Simulation summary

| compound | symmetry | system | functional | remark | result | lab value |
|---|---|---|---|---|---|---|
| GeSiO<sub>4</sub> | P2<sub>1</sub>/c | +2.25% uniaxial deformation along [001] | rigid-ion Morse (force field) | - | strain energy 4.795 meV/atom; uniaxial stress σ (positive in tension) 7.664 GPa | - |
| Cr<sub>2</sub>Tl | I4/mmm | +0.5% uniaxial deformation along [001] | PBE | - | lowest optical-branch frequency at the BZ center (negative for an imaginary mode) 111.8 1/cm | - |
| Ca<sub>3</sub>PBi | Pmm2 | - | r²SCAN+D3(BJ) | - | V/N 34.7 Å³ per atom | - |
| Cu<sub>3</sub>CdGe<sub>4</sub>O<sub>8</sub> | Pm | - | PBE | - | mean first-shell distance at the Cu site 2.169 Å | - |
| SnGeSeTe | Pmc2<sub>1</sub> | (100) in-plane biaxial strain of -1% | r²SCAN+rVV10 | - | V/N 27.5 Å³ per atom | - |
| Pd<sub>2</sub>GeSi | P2<sub>1</sub>/m | (001) in-plane biaxial strain of +1.2% | PBEsol | - | density of states within about 0.2 eV of the Fermi energy 0.243 states/eV per atom; strain energy 2.771 meV/atom; mean in-plane stress σ<sub>∥</sub> (positive = tensile) 2.478 GPa | - |
| La<sub>2</sub>ScFeO<sub>6</sub> | Pm | - | PBEsol | - | largest local spin magnetic moment μ<sub>spin</sub> 3.444 μB | - |
| PbV<sub>3</sub>O<sub>7</sub> | P2<sub>1</sub>/m | - | r²SCAN | - | largest local spin magnetic moment μ<sub>spin</sub> 1.160 μB | - |
| WMoCo<sub>2</sub>Al<sub>4</sub> | Pmm2 | - | PBEsol | not the ground state | net magnetic moment μ 0.11 μB/atom | - |
| titanium monosilicide | P6<sub>3</sub>/mmc | - | PBEsol | - | density of states within about 0.2 eV of the Fermi energy 0.266 states/eV per atom; energy difference ΔE with respect to the Cmmm phase 560.8 meV/atom | - |
| Hf<sub>3</sub>Mo<sub>3</sub>CN<sub>5</sub> | P2/m | - | PET-MAD-S 1.6 (machine-learned potential) | - | K<sub>0</sub> 251 GPa | - |
| SiPSe3 | C2/m | - | rev-vdW-DF2 | doubtful | density of states within about 0.2 eV of the Fermi energy 0.188 states/eV per atom | - |
| Pt<sub>2</sub>GeSi | P2<sub>1</sub> | in the Ni<sub>2</sub>GeSi lattice | PBE | - | calculated electronic band gap 0.00 eV | - |
| TaReS<sub>4</sub> | P-6m2 | - | PBE+D3(BJ) | - | formation energy per atom -0.79 eV per atom | - |
| copper monoxide | P4<sub>2</sub>/mmc | +2% uniaxial deformation along [100], cell otherwise fixed | PBEsol | - | density of states within about 0.2 eV of the Fermi energy 0.542 states/eV per atom; average v<sub>F</sub> 3.039 10⁵ m/s; strain energy 2.583 meV/atom; uniaxial stress σ (positive in tension) 4.099 GPa | - |
| MgZn2O3 | P3m1 | P3m1 order with 33% unlike pairs | r²SCAN | - | formation energy per atom -2.04 eV per atom | - |
| Sn<sub>2</sub>VSe<sub>6</sub> | - | sheet | PBE | - | density of states within about 0.2 eV of the Fermi energy 0.489 states/eV per atom; spin polarization near E<sub>F</sub> 53.02 %; largest local spin magnetic moment μ<sub>spin</sub> 1.090 μB | - |
| Zr2CO | R-3m | - | PBE | - | density of states within about 0.2 eV of the Fermi energy 0.300 states/eV per atom; average v<sub>F</sub> 6.385 10⁵ m/s | - |
| ScSbSeTe2 | - | sheet | optB88-vdW | doubtful | IP 6.05 eV | - |
| K<sub>2</sub>TaNbO<sub>6</sub> | P4/mmm | (110) in-plane biaxial strain of +1% | HSE06@PBE | - | calculated electronic band gap 3.45 eV | unstrained KTa0.5Nb0.5O3 (alloy): band gap = 3.6 eV |
| AlB2-type vanadium diboride | - | (0001) in-plane biaxial strain of -3% | r²SCAN | - | density of states within about 0.2 eV of the Fermi energy 0.393 states/eV per atom; average v<sub>F</sub> 5.124 10⁵ m/s; strain energy 36.48 meV/atom; mean in-plane stress σ<sub>∥</sub> (positive = tensile) -25.98 GPa | - |
| SnCdSe<sub>2</sub> | P4/mmm | +1.2% uniaxial deformation along [001] | MS2 | doubtful | average v<sub>F</sub> 6.784 10⁵ m/s | - |
| barium aluminum tantalate | P4/mmm | - | SevenNet-l3i5 (machine-learned potential) | without LO-TO splitting | highest Γ-point phonon frequency 669 1/cm | - |
| gallium monophosphide | R-3m | - | PBE | - | V/N 21.4 Å³ per atom | GaP (F-43m): volume = 20.24 Å³/atom (diffraction) |
| O3-type sodium thiochromite | - | (0001) in-plane biaxial strain of -2% | PBEsol | - | largest local spin magnetic moment μ<sub>spin</sub> 2.859 μB; strain energy 7.009 meV/atom; mean in-plane stress σ<sub>∥</sub> (positive = tensile) -3.166 GPa | unstrained NaCrS2 (R-3m): ordered moment = 2.48 μB (for Cr, powder neutron diffraction) |
| ZrWO<sub>5</sub> | C2 | Amm2 site ordering | PBE | - | a 3.863 Å; unit cell dimension b 13.68 Å; c-axis lattice parameter 3.860 Å; mass per unit volume 5.780 g/cm³; average nearest-neighbor distance 1.920 Å | - |
| AuCu<sub>2</sub>I<sub>3</sub> | P3m1 | -1.2% uniaxial deformation along [11-20] | PBEsol | - | mean transverse strain ε<sub>trans</sub> 0.440 % | - |
| LiYInP<sub>2</sub> | Pmmm | in the LiYAgP<sub>2</sub> lattice | PBE | doubtful: the k-mesh, or the interpolation on it, may be too coarse | density of states within about 0.2 eV of the Fermi energy 0.340 states/eV per atom | - |
| SrPbZrTiO6 | Pm | - | SevenNet-l3i5 (machine-learned potential) | - | V/N 14.1 Å³ per atom | - |
| MgSn<sub>5</sub>O<sub>6</sub> | Cm | pressurized to 9 GPa | r²SCAN+D3(BJ) | - | distance from oxygen to the furthest atom in its first coordination sphere 2.189 Å; volume change -14.04 % | - |
| fcc gold | - | - | SevenNet-0 (machine-learned potential) | - | V/N 18.1 Å³ per atom | volume = 16.88 Å³/atom (293 K, diffraction) |
| MgZnSi<sub>2</sub>N<sub>4</sub> | P2<sub>1</sub> | -1.5% uniaxial deformation along [001] | MACE-MPA-0 (machine-learned potential) | - | V/N 10.7 Å³ per atom | - |